DFT results

GeAs2 in No. 55 / r2SCAN+D3(BJ) / lattice constant a 10.28 Å / lattice constant b 14.92 Å / lattice constant c 3.728 Å / density 5.171 g/cm³ / mean distance to the nearest neighbour 2.444 Å / mean spacing of the layers 7.459 Å [measured: a = 10.16, b = 14.76, c = 3.728 Å (on the paper's own axes)]
HfTi2RuO8 in No. 47 / r2SCAN (remark: not the ground state) / lattice constant a 3.069 Å / lattice constant b 6.561 Å / lattice constant c 6.592 Å